{"formula": "AgTlI2", "sg": "I4/mcm", "case": "at p = 4 GPa", "xc": "PBEsol", "calculated band gap [eV]": 0.80}
{"formula": "CaPb2F6", "sg": "Immm", "case": "cell parameters taken from SrPb2F6", "xc": "r²SCAN", "calculated band gap [eV]": 4.88}
{"formula": "SnSi3", "sg": "Pmm2", "xc": "HISS", "calculated band gap [eV]": 0.36}
{"formula": "WAl", "sg": "Pm-3m", "xc": "MS1", "calculated band gap [eV]": 0.00}
{"formula": "BaZn2GaSn", "sg": "I4mm", "xc": "r2SCAN+SOC", "calculated band gap [eV]": 0.00}
{"formula": "IrPd", "sg": "P4/mmm", "xc": "HISS", "calculated band gap [eV]": 0.00}
{"formula": "Cu3PSe4", "sg": "P-43m", "case": "(001) biaxial strain, ε_∥ = +1%, ε_⊥ = 0", "xc": "LDA", "calculated band gap [eV]": 0.00, "measured": "unstrained Cu3PSe4 (Pmn21): band gap = 1.35 eV (optical band gap)"}
{"formula": "AgPtSb", "sg": "F-43m", "case": "cell parameters taken from CuPtSb", "xc": "HSE06", "calculated band gap [eV]": 0.00}
{"formula": "Cs2SiCl6", "sg": "Fm-3m", "xc": "HSE06", "calculated band gap [eV]": 4.89}
{"formula": "ScGaAl2N4", "sg": "Cmmm", "xc": "r²SCAN", "calculated band gap [eV]": 2.62}
{"formula": "Mg2Cd2Hg2TeS5", "sg": "C2", "xc": "HSE06", "calculated band gap [eV]": 1.61}
{"formula": "SrLuZn2Si2", "sg": "P-3m1", "xc": "PBEsol+SOC", "calculated band gap [eV]": 0.00}